Computed values

r²SCAN predicts that Ga_Sb in ordered LaNi2Sb0.5As1.5 (space group P-4m2, no. 115) (1 in 4) has a lattice constant a of 4.261 Å, a c of 9.692 Å, a mean distance between the dopant and its 4 nearest neighbours of 2.415 Å and a volume change per atom of -1.291 %.
r²SCAN gives the (100) surface of Nb2Se (space group C2/m, no. 12) (13.9 Å film) a surface formation energy of 0.96 J/m².
HSE gives a neutral C interstitial in Sr2Ti2O5 (space group P4/mmm) (36-atom cell) a DOS within ~0.4 eV of EF of 0.129 states/eV per atom.
GGA-PBEsol gives Ni substituting for Zn in Cu2ZnGeTe4 (space group I-4) (1 in 4) a substitution energy E_sub of 0.61 eV.
PET-MAD-S 1.6+D3(BJ) (machine-learned potential) gives Sb2SeTe2 (space group P21/m) (remark: without LO-TO splitting) a top zone-centre optical mode of 191 cm^-1. Measurements on Sb2SeTe2 (rhombohedral tetradymite-type, R-3m) find a highest zone-centre phonon of 168 cm⁻¹ (300 K, polarised micro-Raman).
HSE predicts that the (100) surface of BaPtSi3 (space group I4mm, no. 107) (6.6 Å film) (remark: doubtful: it includes the strain energy of another functional's geometry) has a surface formation energy of 0.92 J/m².
r²SCAN gives Ga_i⁰ in La2PtZn3Ga4 (space group P-4m2, no. 115) (30-atom cell) a DOS within ~0.4 eV of EF of 0.329 states/eV per atom.
r²SCAN gives V4CoOs3 (space group Im-3m) a magnetization M of 0.52 μB per atom.